Computed values

| formula | symmetry | case | theory | remark | result | expt. |
|---|---|---|---|---|---|---|
| K2CoNiF6 | P4/mmm | +0.5% biaxial strain in the (001) plane | PBEsol | doubtful: the run may have ended in a false, metastable or unconverged electronic or spin state | volume 13.0 Å³/atom | - |
| WMoS4 | P-6m2 | - | TPSS | - | calculated smallest direct gap 1.480 eV | WMoS4 (alloy, P63/mmc): smallest direct gap = 1.85 eV (photoluminescence) |
| YAl2N3 | P3m1 | - | PBE | - | lowest optical phonon at the zone centre (negative if imaginary) 81.46 cm⁻¹; mean electronic relative permittivity 6.068 | - |
| AuSn3 | Pm-3m | - | PET-MAD-S 1.6 (machine-learned potential) | - | bulk modulus 59 GPa | - |
| cubic HgF2 | - | at 10 gigapascals | GW (G0W0 from PBE) | - | calculated smallest direct gap 2.716 eV | - |
| RuNi3Si2 | P-3m1 | - | PET-OMat-S (machine-learned potential) | - | lowest optical phonon at the zone centre (negative if imaginary) 140.1 cm⁻¹ | - |
| VSnSe4 | P-3m1 | - | LDA | - | volume 22.1 Å³/atom | - |
| MoSe2 | - | sheet, in-plane uniaxial ε = +2%, ⊥ shortest lattice translation, other dimensions kept constant | PBE | without LO-TO splitting | top optical phonon 339 cm-1 | - |